{"formula": "wurtzite AlN", "sg": "P6_3mc, #186", "case": "ε_biax = -2.4% in the (10-10) plane", "xc": "PET-MAD-S 1.6 (machine-learned potential)", "atomic volume [Å³/atom]": 10.1, "lab value": "unstrained AlN (P63mc): volume 10.43 Å³/atom (diffraction)"}
{"formula": "ordered Mg0.5Zn0.5O", "sg": "P3m1, #156", "case": "uniaxial strain ε = -3% along [0001]", "xc": "vdW-DF-C09", "atomic volume [Å³/atom]": 11.8}
{"formula": "TaW6Mo", "sg": "R-3m, #166", "xc": "EAM (force field)", "atomic volume [Å³/atom]": 16.1}
{"formula": "Rh3Si2", "sg": "P-3m1, #164", "case": "ε_biax = -1% in the (0001) plane", "xc": "PBEsol", "atomic volume [Å³/atom]": 13.6}
{"formula": "Sr2FeH6", "sg": "Fm-3m", "xc": "MACE-MPA-0 (machine-learned potential)", "atomic volume [Å³/atom]": 11.3}
{"formula": "Ca2SiN2Cl2", "sg": "C2/m", "case": "at 2 GPa", "xc": "PBEsol", "atomic volume [Å³/atom]": 18.5}
{"formula": "Cd3B2Ge3C2", "sg": "P-6m2", "case": "at 6 GPa", "xc": "r²SCAN", "atomic volume [Å³/atom]": 14.8}
{"formula": "K4GaTaCl12", "sg": "R-3m, #166", "xc": "PBEsol", "atomic volume [Å³/atom]": 27.0}